1. monoclinic CrMn3O8 in C2/m, +0.8% [001] uniaxial strain: optB88-vdW density of electronic states g(E) within roughly 0.4 eV on either side of the Fermi level 0.316 states/eV per atom, degree of spin polarisation around E_F -36.62 %, highest spin moment of any atom 2.471 μ_B
2. cobalt blue (CoAl2O4): PBE (remark: doubtful) calculated direct band gap 1.148 eV; vs observed: CoAl2O4 (Fd-3m): band gap 3.9 eV (powder, nanostructure, diffuse reflectance)
3. orthorhombic Ga3Al3NAs5 in Pmm2: GFN1-xTB (tight binding) lowest optical phonon frequency at Γ (imaginary shown as negative) 39.14 cm-1
4. hexagonal PdZn3 in P-6m2: PBEsol density of electronic states g(E) within roughly 0.2 eV on either side of the Fermi level 0.320 states/eV per atom, average band velocity magnitude at E_F 7.896 10⁵ m/s, Hill-averaged shear modulus G_H 38.64 GPa, Young's modulus (Voigt–Reuss–Hill average) 104.1 GPa, elastic constant C11 150.1 GPa, elastic constant C12 90.16 GPa
5. YFe4Al8 in I4/mmm, -1.6% biaxial strain in the (001) plane: PET-OMat-S (machine-learned potential) strain energy E_s 7.257 meV per atom, mean biaxial stress (tension positive) -5.062 GPa
6. orthorhombic ordered W0.5Mo0.5N in Imm2, +1% [010] uniaxial strain: PBEsol calculated bandgap 0.00 eV
7. trigonal Hg3Zn2CdS3Se3 in P31m: PBE calculated direct band gap 0.166 eV
8. tetragonal ordered Zr0.5Hf0.5O2 in I-4m2: PBEsol electron effective mass 0.63 m0
9. tetragonal ordered Sc0.25Ga0.5Al0.25N in P-42m: PET-MAD-S 1.6 (machine-learned potential) formation energy per atom -1.15 eV atom⁻¹
10. rhombohedral ordered InP0.5As0.25Sb0.25 in R3m: PBE lowest optical phonon frequency at Γ (imaginary shown as negative) 30.78 cm-1
11. tetragonal ordered PbS0.5Se0.5 in P4/mmm, +2% [001] uniaxial strain: MACE-MPA-0 (machine-learned potential) cell volume per atom 29.2 Å^3/atom
12. monoclinic ordered HfW0.5Mo0.5N2 in C2/m: PBEsol cell volume per atom 10.7 Å^3/atom
13. monoclinic ordered PtSi0.75Ge0.25 in Pm, biaxially strained by -1.5% in the (001) plane: PET-OMAD-S (machine-learned potential) strain energy E_s 5.574 meV per atom, mean biaxial stress (tension positive) -4.012 GPa
14. tetragonal Ag2CoAl in P4/mmm, under an applied pressure of 2 GPa: PBEsol lowest optical phonon frequency at Γ (imaginary shown as negative) 96.92 cm-1
15. tetragonal CuZn2GaS4 in I-42m, ε = +1.5% along [001], all other strain components zero: LDA strain energy E_s 1.585 meV per atom, axial stress under uniaxial loading (tensile positive) 1.829 GPa
16. trigonal CsAu3O2 in P-3m1: r2SCAN cell volume per atom 26.1 Å^3/atom
17. BiSbTe3 in Cm, Cm order with 56% unlike pairs: PBE+D3(BJ) E − E(Cm order, 41% unlike pairs) 1.382 meV per atom
18. perovskite-type Mn4C in Pm-3m, -3% biaxial strain in the (111) plane, other dimensions held: PBE (remark: doubtful) net magnetization 0.05 μB per atom
19. orthorhombic Pd2InSb in Pmma: PBE cell volume per atom 20.8 Å^3/atom
20. trigonal SnSi5C6 in P3m1, under an applied pressure of 1.5 GPa: r2SCAN cell volume per atom 11.2 Å^3/atom
21. InS, sheet, -1.5% uniaxial strain in its plane, at right angles to a shortest lattice vector: PBEsol average distance from each atom to its closest neighbor 2.505 angstrom, vertical distance between the top and bottom atoms 5.177 angstrom, minimum first-shell coordination distance d_min of In 2.505 angstrom, maximum distance from In to its first-shell neighbors 2.769 angstrom, lateral strain ε_lat (in-plane) 0.478 %
22. beta-gallium(II) sulfide in P63/mmc, biaxially strained by -1.5% in the (0001) plane: PBEsol+D3(BJ) strain energy E_s 4.722 meV per atom, mean biaxial stress (tension positive) -2.311 GPa
23. zinc-blende aluminum arsenide in F-43m, biaxially strained by +1% in the (111) plane: HSE06@PBE calculated bandgap 2.08 eV; vs observed: unstrained AlAs (zincblende, F-43m): band gap 2.15 eV (300 K, indirect, excitonic gap, photoluminescence)
24. orthorhombic ordered Mg0.5Cd0.5S0.75Se0.25 in Cmmm, biaxially strained by -2% in the (010) plane: PET-OMAD-S (machine-learned potential) lowest optical phonon frequency at Γ (imaginary shown as negative) 62.85 cm-1
25. tetragonal ordered Cd0.2Zn0.8Te in I-4m2, -0.5% [001] uniaxial strain: PBE electron effective mass 0.09 m0
26. trigonal CoCuIn3 in P3m1, biaxially strained by +1% in the (11-20) plane: MACE-MPA-0 (machine-learned potential) cell volume per atom 18.8 Å^3/atom
27. cubic scandium nitride, biaxially strained by +2.4% in the (001) plane: PBEsol cell volume per atom 11.6 Å^3/atom; vs observed: unstrained ScN (Fm-3m): volume 11.46 Å³/atom (diffraction)
28. vacancy-ordered double perovskite cesium tellurium chloride in Fm-3m, -1% [110] uniaxial strain: PBEsol strain energy E_s 0.166 meV per atom, axial stress under uniaxial loading (tensile positive) -0.173 GPa
29. trigonal Ir2Ni in P-3m1, at the lattice parameters of Co2Ni: rSCAN density of electronic states g(E) within roughly 0.2 eV on either side of the Fermi level 0.901 states/eV per atom, average band velocity magnitude at E_F 5.374 10⁵ m/s
30. monoclinic ordered YSc0.5Al0.5N2 in Cm: HSEsol calculated bandgap 1.54 eV
31. cubic lead metastannate in Pm-3m, at the lattice parameters of BaSnO3: PBEsol Hill-averaged shear modulus G_H 74.51 GPa, Young's modulus (Voigt–Reuss–Hill average) 184.7 GPa, elastic constant C11 216.8 GPa, elastic constant C12 68.51 GPa, elastic constant C44 74.74 GPa
32. rhombohedral copper aluminum oxide in R3m, under an applied pressure of 1.5 GPa: PET-MAD-S 1.6 (machine-learned potential) cell volume per atom 10.8 Å^3/atom; vs observed: CuAlO2 (R-3m) at ambient pressure: volume 10.04 Å³/atom (diffraction)